Calculated properties

r2SCAN+D4 run on braunite (Mn7SiO12) finished: lattice constant a = 9.427 Å, lattice constant c = 18.648 Å; vs lab value: a = 9.408, c = 18.668 Å (braunite)
MS2 run on 1T-TiSe2 finished: lattice constant a = 3.539 Å, lattice constant c = 6.376 Å; vs lab value: a = 3.54, c = 5.99 Å (CdI2 type (C6))
r2SCAN+D4 run on vacancy-ordered double perovskite Cs2TeBr6 finished: lattice constant a = 10.973 Å; vs lab value: a = 10.869 Å (powder, synchrotron X-ray diffraction)
OFR2 run on Heusler Co2MnSi finished: lattice constant a = 5.565 Å; vs lab value: a = 5.67 Å (L21)
GGA-PBE run on B2 TiNi in Pm-3m finished: lattice constant a = 3.011 Å; vs lab value: a = 3.01 Å (CsCl type)
revPBE+D3 run on fluorite ZrO2 finished: lattice constant a = 5.085 Å; vs lab value: a = 5.12 Å (cubic fluorite)
r2SCAN-L run on orthorhombic Ni4B3 finished: lattice constant a = 11.928 Å, lattice constant b = 2.992 Å, lattice constant c = 6.564 Å; vs lab value: a = 11.954, b = 2.982, c = 6.568 Å (diffraction, on the paper's own axes)
MS2 run on hexagonal CrH finished: lattice constant a = 2.738 Å, lattice constant c = 4.458 Å; vs lab value: a = 2.719, c = 4.433 Å (powder, 8 K, neutron diffraction)
BEEF-vdW run on B2 NiGa in Pm-3m finished: lattice constant a = 2.936 Å; vs lab value: a = 2.879 Å (β, CsCl type)
r²SCAN run on TlBiS2 in R-3m finished: lattice constant a = 4.124 Å, lattice constant c = 22.278 Å; vs lab value: a = 4.15 Å (rhombohedral, hexagonal axes)
GGA-PBEsol run on pyrite FeS2 in Pa-3 finished: lattice constant a = 5.327 Å; vs lab value: a = 5.417 Å (pyrite)
HSE06+D3 run on Li2In2SiS6 in Cc finished: lattice constant a = 11.938 Å, lattice constant b = 6.843 Å, lattice constant c = 11.932 Å, cell angle β = 110.55 degrees; vs lab value: a = 12.074, b = 7.022, c = 12.08 Å (single crystal, 296 K, single-crystal diffraction, on the paper's own axes)